Within PBEsol, a BaIrP(001) slab (space group Cmce, no. 64) (11.5 Å thick) is found to have a work function φ of 4.02 eV.
Within r2SCAN, a P<sub>S</sub> center in braggite PdPt<sub>3</sub>S<sub>4</sub> (1 of 16 replaced) is found to have an energy of substitution of 0.59 eV.
A Sb<sub>Sn</sub> center in Nb<sub>5</sub>Sn (space group C2/m, no. 12) (1 of 4 replaced) was studied in LDA, where its DOS within ~0.4 eV of E<sub>F</sub> equals 0.880 states/eV per atom.
A V<sub>W</sub> (q = 0) center (site 1 of 3) in NbW<sub>3</sub>S<sub>7</sub>Se (space group P3m1, no. 156) (36-atom supercell, elemental reference states) was studied in vdW-DF-cx (remark: doubtful: it includes the strain energy of another functional's geometry), where its formation energy equals 5.19 eV.
Within r2SCAN, a Ca<sub>Mg</sub> center in Mg<sub>2</sub>Ga (space group P6<sub>3</sub>/mmc, no. 194) (1 of 36 replaced) is found to have a DOS within ~0.4 eV of E<sub>F</sub> of 0.363 states/eV per atom.
Within rev-vdW-DF2, an Y<sub>6</sub>Rh<sub>5</sub>Ga(001) slab (space group Immm, no. 71) (21.7 Å thick) is found to have a work function φ of 3.58 eV.
A neutral Ta vacancy (next to 3 C and 3 N) in Ta4WC2N3 (space group Cm) (30-atom cell, from the pure elements) was studied in r²SCAN+D3(BJ)-ATM, where its formation energy equals 4.60 eV.
Sc4IrCu2Al (space group R-3m) was studied in r2SCAN, where its lattice parameter a equals 4.621 Å, its c lattice constant equals 22.77 Å, its ρ<sub>calc</sub> equals 6.224 g/cm3, its average nearest-neighbour interatomic distance equals 2.755 Å and its separation of the closest pair of atoms equals 2.699 Å.
Hf<sub>2</sub>Ni<sub>2</sub>Si<sub>3</sub> (space group P2<sub>1</sub>/m, no. 11) was studied in r²SCAN+SOC, where its DOS within ~0.4 eV of E<sub>F</sub> equals 0.389 states/eV per atom.
A Tl<sub>Sn</sub> center (site 2 of 3) in ordered Sn<sub>0.5</sub>Ge<sub>0.5</sub>Te (space group C2, no. 5) (1 of 9 replaced) was studied in SG4 (remark: doubtful: it includes the strain energy of another functional's geometry), where its energy of substitution equals -0.14 eV.
La<sub>2</sub>Rh<sub>3</sub>Zn (space group P6<sub>3</sub>/mmc, no. 194) was studied in r²SCAN+SOC (remark: doubtful: it includes the strain energy of another functional's geometry), where its enthalpy of formation equals -0.70 eV per atom.
A Ta<sub>Sc</sub> center (12-fold site) in Sc<sub>6</sub>MoAs<sub>2</sub> (space group P-62m, no. 189) (1 of 18 replaced) was studied in HSE06, where its energy of substitution equals 0.61 eV.
An Ag<sub>Ru</sub> center in B20 RuGe (1 of 16 replaced) was studied in HSE06, where its computed largest eigenvalue gap in the neighborhood of the Fermi level equals 0.298 eV and its computed occupied-unoccupied gap equals 0.000 eV. In experiments on undoped RuGe (B20 cubic, P213), the band gap is 0.15 eV (ceramic, electrical resistivity).
an ordered AgGaS<sub>0.5</sub>Se<sub>1.5</sub>(100) slab (space group C2, no. 5) (10.9 Å thick) was studied in HISS, where its VBM depth below vacuum equals 7.11 eV.
a Zr<sub>4</sub>InC<sub>2</sub>S(11-20) slab (space group P-6m2, no. 187) (8.4 Å thick) was studied in WC, where its computed bandgap energy equals 0.00 eV.
Within PBEsol, a Ti<sub>Mn</sub> center (next to 4 Mn and 4 Sn) in Mn<sub>2</sub>CoSn (space group F-43m, no. 216) (1 of 16 replaced) (remark: doubtful) is found to have a DOS within ~0.4 eV of E<sub>F</sub> of 0.939 states/eV per atom, a spin polarization P close to the Fermi level of 10.58 % and a maximum atom-resolved spin moment of 2.982 μB.
Within PBEsol, Ni3Si (space group Pm-3m) is found to have a lattice parameter a of 3.461 Å. Experiment gives Ni3Si (Pm-3m) a = 3.505 Å (β1, L1_2, phase stable below 1040 C).
Within HSE06, a Cd<sub>In</sub> center (6-fold site) in In<sub>3</sub>S<sub>4</sub> (space group I4<sub>1</sub>/amd, no. 141) (1 of 12 replaced) (remark: doubtful: it includes the strain energy of another functional's geometry) is found to have an energy of substitution of -0.95 eV.
An As<sub>Si</sub> center (4-fold site) in Ba<sub>2</sub>MgAu<sub>4</sub>Si<sub>3</sub> (space group P-4m2, no. 115) (1 of 12 replaced) was studied in rev-vdW-DF2 (remark: doubtful: it includes the strain energy of another functional's geometry), where its energy of substitution equals -0.58 eV.
Within PBEsol, a (11-20)-oriented slab of In<sub>2</sub>AuCoSb<sub>2</sub> (thickness t ≈ 9 Å (ordered-cell indices), Ga substitution at the outermost In sites) is found to have a work function φ of 4.53 eV.
Within HSE06, a V<sub>Te</sub> (q = 0) center in Sc<sub>3</sub>Sb<sub>2</sub>Te (space group P6<sub>3</sub>/mmc, no. 194) (supercell size: 48 atoms) is found to have a DOS within ~0.4 eV of E<sub>F</sub> of 0.345 states/eV per atom.
Within HSE06, a V<sub>Be</sub> (q = 0) center in BeCdSn<sub>2</sub>As<sub>4</sub> (space group I-42m, no. 121) (32-atom supercell, elemental reference states) (remark: doubtful: it includes the strain energy of another functional's geometry) is found to have a formation energy of 2.59 eV.
Within r²SCAN+D3(BJ)-ATM, Mg2Zr2Ti (space group I4/mmm) is found to have a DOS within ~0.2 eV of E<sub>F</sub> of 0.600 states/eV per atom.
Within PET-OMAD-S (machine-learned potential), an Al<sub>Rh</sub> (q = 0) center in BaRhAl<sub>6</sub> (space group P4/mmm, no. 123) (32-atom supercell, elemental reference states) is found to have a formation energy of 2.07 eV.